DFT results

| compound | space group | system | functional | remark | result | measured |
|---|---|---|---|---|---|---|
| Ti2NbSi2 | P4/mbm | Zr-on-Ti substitution (Zr(Ti)), 1 in 12 | DFT (PBEsol) | - | electronic density of states near the Fermi level (within about 0.4 eV) 0.504 states/eV per atom | - |
| Sn2Pb3HgSe6 | C2/m | - | DFT (r2SCAN) | - | average bond length from Sn to its 6 closest atoms 3.026 Å; average bond length from Pb to its 6 closest atoms 3.066 Å | - |
| Zr5NiZn4 | P4/mmm | (1 1 0) slab, 9.2 Å film | DFT (PBEsol) | - | workfunction 4.05 eV | - |
| Ni3Sn7 | Im-3m | neutral Sn vacancy (V(Sn)) (7-fold site), 40-atom cell, Sn-rich | DFT (r2SCAN) | doubtful | defect formation enthalpy ΔH_f -0.32 eV | - |
| CaCuAl | I4/mmm | (100) surface, 4.3 Å film | hybrid DFT (HSE06) | doubtful | calculated minimum direct band gap 0.318 eV | - |
| Ca2RhPt3 | R-3m | Ir-on-Pt substitution (Ir(Pt)), 1 in 12 | DFT (PBEsol) | - | ΔE_sub 0.70 eV | - |
| Na4AgCuP2 | C2/m | Zn-on-Cu substitution (Zn(Cu)), 1 in 4 | DFT (r2SCAN) | - | lattice parameter a 7.019 Å; lattice parameter b 8.630 Å; c-axis lattice parameter 5.393 Å; mean dopant-site bond length (CN = 2) 2.266 Å; relative change in mean atomic volume 0.447 % | - |
| FeCo6Ga3 | P21/m | (0 1 0) slab, 6.0 Å film | vdW-DF-cx | - | net spin moment 0.99 Bohr magnetons per atom | - |
| Co4P4TeSe3 | Pc | - | SOGGA | - | CBM effective mass 1.61 m₀ | - |
| LiLuNiGe | F-43m | Na-on-Li substitution (Na(Li)), 1 in 8 | hybrid DFT (HSE06) | - | calculated gap between the highest occupied and lowest unoccupied levels 0.719 eV | - |
| hexagonal lithium peroxide | P63/mmc | - | DFT (PBEsol) | - | CBM effective mass 0.90 m₀ | - |
| Ti2TaAg3Al6 | I4mm | neutral Ta-on-Ag antisite (next to 6 Ag, 2 Al and 4 Ti), 48-atom cell, from the pure elements | r2SCAN+rVV10 | - | defect formation enthalpy ΔH_f 0.86 eV | - |
| Pt3Se4Te2 | R3 | Br-on-Te substitution (Br(Te)) (site 2 of 2), 1 in 8 | PET-MAD-S 1.6 (machine-learned potential) | doubtful: it includes the strain energy of another functional's geometry | ΔE_sub 0.43 eV | - |
| YBiC3N6 | R3c | - | BEEF-vdW | doubtful: it includes the strain energy of another functional's geometry | formation energy referenced to the R-3c phases of Y2C3N6 and Bi2C3N6 -7.697 meV/atom | - |
| RuIr3Co3 | P63/m | neutral Ir vacancy (V(Ir)), 28-atom cell | HISS | - | electronic density of states near the Fermi level (within about 0.4 eV) 0.349 states/eV per atom; spin polarization ratio near the Fermi energy 6.95 %; maximum site-projected spin moment 2.398 Bohr magnetons | - |
| In2GeSiO7 | Cm | Pb-on-In substitution (Pb(In)), 1 in 6 | DD-r2SCANH | doubtful | calculated widest gap in the density of states around E_F 2.240 eV | - |
| LaVNiP2 | I-4m2 | neutral La vacancy (Vac(La)), 25-atom cell | DFT (PBEsol) | - | avg. 1NN radial relaxation around the defect (+ outward, − inward) 0.007 Å; displacement d_max of the most displaced host atom 0.102 Å | - |
| calcium magnesium tungstate | P21/c | - | DFT (PBEsol) | - | atomic volume 11.5 Å³ per atom | volume = 11.60 Å³/atom (293 K, diffraction) |
| TiMo3Se3Te5 | P1 | neutral Te vacancy (V(Te)) (site 1 of 5), 24-atom cell | SOGGA11 | - | electronic density of states near the Fermi level (within about 0.4 eV) 0.542 states/eV per atom | - |
| Zr3Pd5 | P4/mmm | neutral Pd vacancy (V(Pd)) (site 1 of 3), 32-atom cell | DFT (PBEsol) | - | electronic density of states near the Fermi level (within about 0.4 eV) 0.613 states/eV per atom | - |
| AuAg8 | I4/mmm | (1 0 0) slab, 12.9 Å film | hybrid DFT (HSE06) | - | calculated band gap E_g 0.00 eV | - |
| CuP2BiSe6 | R-3 | 2D sheet, 2 layers | r2SCAN+D3(BJ) | - | valence band maximum below the vacuum level 5.64 eV | - |
| BaCa2Mg2Sn2 | R-3m | Pb substituting for Mg, 1 in 8 | DFT (PBEsol) | - | ΔE_sub 0.25 eV | - |
| Ta2MoCo9 | P-3m1 | - | DFT (r2SCAN) | - | electronic density of states near the Fermi level (within about 0.4 eV) 0.791 states/eV per atom | - |